formula	space group	case	method	remark	result	experiment
trigonal Sn3S5Se	P31m, trigonal	2D sheet, 1-layer-thick film	rVV10	-	E_form -0.37 eV per atom	-
MoAl5	R-3c	Si substituting for Al (next to 9 Al and 3 Mo), 1 in 40	r2SCAN	-	substitution energy 0.75 eV	-
tetragonal Sr5Si2As	I4/mcm, tetragonal	-	PBEsol	doubtful: it relaxed to a cell whose proportions differ from the given one's by over 8%	density of electronic states g(E) within roughly 0.4 eV on either side of the Fermi level 0.369 states/eV per atom	-
cubic Au4Sn3	I-43d, cubic	Sb on the Sn site (Sb_Sn), 1 in every 12 substituted	r2SCAN	-	lattice constant a 8.444 Å; average bond length at the dopant site (8 nearest neighbors) 2.968 Å; relative variation of the volume per atom 0.305 %	-
orthorhombic Ag2CdSiS4	Pmn21, orthorhombic	Bi on the Si site (Bi_Si), 1 in every 4 substituted	r2SCAN	-	substitution energy 2.72 eV	-
monoclinic TlZnCl3	Cc, monoclinic	-	HSEsol	-	theoretical largest energy gap near the Fermi level 5.233 eV; theoretical gap between the highest occupied and lowest unoccupied levels 5.233 eV	-
tetragonal BaPtZn3	I4mm, tetragonal	neutral vacant Zn site (Vac_Zn) (5-fold site), 25 atoms per supercell	HSE06	-	density of electronic states g(E) within roughly 0.4 eV on either side of the Fermi level 0.411 states/eV per atom	-
(100)-oriented tetragonal MgRh2Zn2 surface	P4/mbm, tetragonal	3.4-Å-thick slab	PBEsol+DMFT	-	theoretical band gap Eg 0.00 eV	-
InVO4-V	-	As on the O site (As_O) (2-fold site), 1 in every 16 substituted	r2SCAN+rVV10	-	net spin magnetization integrated over the cell 1 μB; maximum local spin moment 0.803 μB	-
monoclinic BaGaTaO5	C2/c, monoclinic	-	PBEsol	-	theoretical largest energy gap near the Fermi level 3.420 eV; theoretical gap between the highest occupied and lowest unoccupied levels 3.420 eV	-
(100)-oriented tetragonal FeNbGe2 surface	P4/nmm, tetragonal	3.6-Å-thick slab	r2SCAN	-	density of electronic states g(E) within roughly 0.2 eV on either side of the Fermi level 0.459 states/eV per atom; electron spin polarization in an energy window around EF 9.02 %; maximum local spin moment 2.641 μB	-
trigonal Mg3RuZn8	P3m1, trigonal	Cu on the Mg site (Cu_Mg) (next to 1 Mg, 3 Ru and 12 Zn), 1 in every 9 substituted	PBEsol	-	substitution energy 1.01 eV	-
monoclinic YPd3Au4	C2/m, monoclinic	neutral Y self-interstitial (Y_i), 32 atoms per supercell	HSE06	doubtful: a label or description may not fit the structure that was computed	density of electronic states g(E) within roughly 0.4 eV on either side of the Fermi level 0.293 states/eV per atom	-
YSc2Te4	-	(001) thin film, thickness ≈ 13 Å, indices referred to the ordered cell, S substituted for the outermost Te	PBEsol	-	mean nearest-neighbour distance 2.654 Å; thickness between the outermost atoms 11.46 Å; substituent–host NN distance in the slab 2.297 Å	-
Fe	P6/mmm	-	SevenNet-l3i5 (machine-learned potential)	-	cell volume per atom 11.6 Å3/atom	Fe (Im-3m): volume = 11.73 Å³/atom (diffraction)
trigonal Hf3SSeTe4	P3m1, trigonal	neutral vacant Hf site (Vac_Hf) (next to 3 S), 36 atoms per supercell, pure elements as reference	HSE06+D3(BJ)	doubtful: it includes the strain energy of another functional's geometry	defect formation enthalpy ΔHf 5.48 eV	-